Computed values

MnCo$_4$ (space group I4/m)
functional: HSE
calculated band gap E$_g$: 0.0 eV

RuB$_2$ (space group Pmmn)
functional: r²SCAN
lattice parameter a: 2.870 Å
cell length b: 4.646 Å
cell parameter along the c axis: 4.040 Å
volumetric mass density: 7.563 g/cm³
⟨d$_{NN}$⟩: 1.932 Å
shortest interatomic distance d$_{min}$: 1.820 Å
observed: a = 2.865 Å (neutron powder diffraction, on the paper's own axes), density 7.567 g/cm³ (X-ray)

Mo$_3$IrPt$_2$(1 0 0) (space group P2/m), slab thickness = 9.7 Å
functional: r²SCAN
⟨d$_{NN}$⟩: 2.690 Å
slab thickness d between the centres of the outermost atoms: 7.956 Å
shortest interatomic distance d$_{min}$: 2.648 Å

Rb2IrO2F4 (space group C2/m), (110) surface, 20.7 Å film
functional: DFT-LDA
vacuum work function: 4.0 eV

Ni$_4$ZnAl(1 0 0) (space group C2/m), slab thickness = 15.3 Å
functional: r²SCAN
⟨d$_{NN}$⟩: 2.434 Å
slab thickness d between the centres of the outermost atoms: 13.92 Å
shortest interatomic distance d$_{min}$: 2.368 Å

LaPdGe$_2$, (001)-oriented film, ca. 9 Å thick, outermost lanthanum exchanged for lutetium
functional: GGA-PBEsol
vacuum work function: 4.3 eV

SiAsS, neutral As$_\text{S}$ center in a sheet, 36-atom supercell
functional: GGA-PBEsol
electron affinity: 5.0 eV

WAlC$_2$ (space group P3m1), neutral C$_\text{Al}$ center, 36-atom supercell
functional: MS2
near-Fermi-level density of states (DOS, window half-width ≈ 0.4 eV): 0.307 states/eV per atom

ordered In$_{0.2}$Ga$_{0.4}$Al$_{0.4}$P(1 0 0) (space group I$\bar{4}$m2), slab thickness = 5.9 Å
functional: HSE
electron affinity: 4.9 eV

CsIF$_6$ (space group R$\bar{3}$)
functional: r2SCAN+SOC
remark: doubtful: it includes the strain energy of another functional's geometry
E$_{form}$: -2.1 eV per atom

V$_4$Ni$_5$ (space group I4/mmm), Zn$_\text{Ni}$ center (next to 8 Ni and 4 V), 1 out of 15
functional: GGA-PBEsol
near-Fermi-level density of states (DOS, window half-width ≈ 0.4 eV): 1.130 states/eV per atom

UPtGa (space group P-62m), Si substituting for Ga, 16.7% Si
functional: r²SCAN
near-Fermi-level density of states (DOS, window half-width ≈ 0.4 eV): 0.973 states/eV per atom
spin polarization near E$_F$: 60.35 %
net spin magnetisation per cell: 14.99 Bohr magnetons
largest local spin magnetic moment μ$_{spin}$: 2.232 Bohr magnetons

ordered Sc$_2$Mo$_{0.5}$W$_{0.5}$O$_6$ (space group Amm2)
functional: PET-OMAD-S (machine-learned potential)
mean atomic volume: 12 A^3/atom

LaZnGa3 (space group I4mm), Ge substituting for Ga (5-fold site), 1 in 15
functional: r²SCAN
lattice parameter a: 4.369 Å
cell parameter along the c axis: 10.42 Å
doped-site bond distance d$_{avg}$, averaged over the 5 nearest neighbours: 2.607 Å
relative change in mean atomic volume: 0.190 %

HfPdZn$_4$ (space group P6/mmm), neutral N$_\text{i}$ center, 36-atom supercell
functional: SOGGA11
near-Fermi-level density of states (DOS, window half-width ≈ 0.4 eV): 0.325 states/eV per atom

NaAuPbSe$_2$ (space group P$\bar{1}$), neutral Au$_\text{i}$ center, 30-atom supercell, elemental reference states
functional: r2SCAN+SOC
remark: doubtful: it includes the strain energy of another functional's geometry
ΔE$_f$: 1.5 eV

Li$_2$Ba$_2$ThS$_5$ (space group C2/m)
functional: HSE
shortest interatomic distance d$_{min}$: 2.318 Å

RuRh$_3$(1 0 0) (space group I4/mmm), slab thickness = 5.7 Å
functional: WC
remark: doubtful: it includes the strain energy of another functional's geometry
E$_{surf}$: 2.9 J/m^2

ordered In$_{0.25}$Ga$_{0.75}$Te$_{0.75}$Se$_{0.25}$ (space group P3m1)
functional: rev-vdW-DF2
calculated widest band gap in the vicinity of the Fermi level: 0.312 eV
calculated gap between the highest occupied and lowest unoccupied levels: 0.312 eV

Li3NdBi2 (space group P-3m1), (10-10) surface, 4.0 Å film
functional: rMS-RPBEl
remark: doubtful: it includes the strain energy of another functional's geometry
E$_{surf}$: 0.8 J/m^2

Y$_2$Sc$_2$BBr$_5$ (space group C2/m), Se$_\text{Br}$ center (next to 3 Sc and 1 Y), 1 out of 15
functional: HSE
energy of substitution: -0.5 eV

h-YInO$_3$, Mo$_\text{In}$ center, 1 out of 6
functional: HSE
remark: doubtful: the result may have an error that comes from the set-up or the analysis
largest local spin magnetic moment μ$_{spin}$: 0.562 Bohr magnetons

NiCu$_2$Zn$_3$ (space group P$\bar{3}$m1), neutral Ni$_\text{Zn}$ center (next to 5 Cu and 3 Ni), 36-atom supercell
functional: r2SCAN+rVV10
near-Fermi-level density of states (DOS, window half-width ≈ 0.4 eV): 0.366 states/eV per atom

Y$_2$Ir$_3$Si$_5$ (space group C2/c), Zn$_\text{Si}$ center (site 3 of 3), 1 out of 20
functional: r²SCAN
near-Fermi-level density of states (DOS, window half-width ≈ 0.4 eV): 0.300 states/eV per atom